DFT results

Hf2ON2 (P1); hybrid DFT (HSE06); calculated band gap E_g 3.03 eV
BaCaLa2Te4 (P2/m); hybrid DFT (HSE06); calculated band gap E_g 0.00 eV
Rb6HBr3F2 (C2/m); hybrid DFT (HSE06); calculated band gap E_g 4.84 eV
CdCN2 (R-3m); GW (G0W0@r2SCAN); calculated band gap E_g 4.18 eV
Ag2PdAuI6 (P-1, No. 2); r2SCAN+rVV10; calculated band gap E_g 0.07 eV
KCoScF6 (P312, No. 149); hybrid DFT (HSE06); calculated band gap E_g 5.22 eV
SbS24I3 (R3m, No. 160); hybrid DFT (HSE06); calculated band gap E_g 3.21 eV [lab value: band gap 2.52 eV]
Cs2Cd2F7 (C2/m, No. 12); hybrid DFT (HSE06); calculated band gap E_g 0.18 eV
Nb2Co2GaBi (I-42d, No. 122); DFT (r2SCAN); calculated band gap E_g 1.10 eV
C9H11N3O4 (P2_1, No. 4); hybrid DFT (HSE06); calculated band gap E_g 2.87 eV
Cs6Fe2O5 (Cm); hybrid DFT (HSE06); calculated band gap E_g 2.84 eV
NaGaNpO5 (C2/c, No. 15); hybrid DFT (HSE06); calculated band gap E_g 3.66 eV
Dy4CrGa12 (Im-3m, No. 229); DFT (r2SCAN) (remark: 4f levels left out); calculated band gap E_g 0.00 eV
Cs3Br2Cl (Immm, No. 71); hybrid DFT (HSE06); calculated band gap E_g 5.63 eV
In3AlP4 (P-43m, No. 215); hybrid DFT (HSE06); calculated band gap E_g 2.01 eV [lab value: In3AlP4 (alloy, P63mc): band gap 2.05 eV (nanostructure, 300 K, cathodoluminescence)]
Mn2PaO6 (I4/mmm); hybrid DFT (HSE06); calculated band gap E_g 0.00 eV
MgFeP4O12 (C2/c, No. 15); r2SCAN+U; calculated band gap E_g 3.79 eV
Na3WO3N (Pmn2_1, No. 31); hybrid DFT (HSE06); calculated band gap E_g 4.72 eV
Na2MnPd2O6 (C2/m, No. 12); hybrid DFT (HSE06); calculated band gap E_g 1.07 eV
CaU2O7 (R-3m); hybrid DFT (HSE06); calculated band gap E_g 3.34 eV
Sr5CaAg2 (Immm, No. 71); DFT (r2SCAN); calculated band gap E_g 0.00 eV
Ba2BrCl3 (P-4m2); hybrid DFT (HSE06); calculated band gap E_g 6.39 eV
Fr2Na3I5 (C2/m, No. 12); r2SCAN+rVV10; calculated band gap E_g 3.93 eV
Th2AsI2 (P-3m1, No. 164); r2SCAN+rVV10; calculated band gap E_g 0.00 eV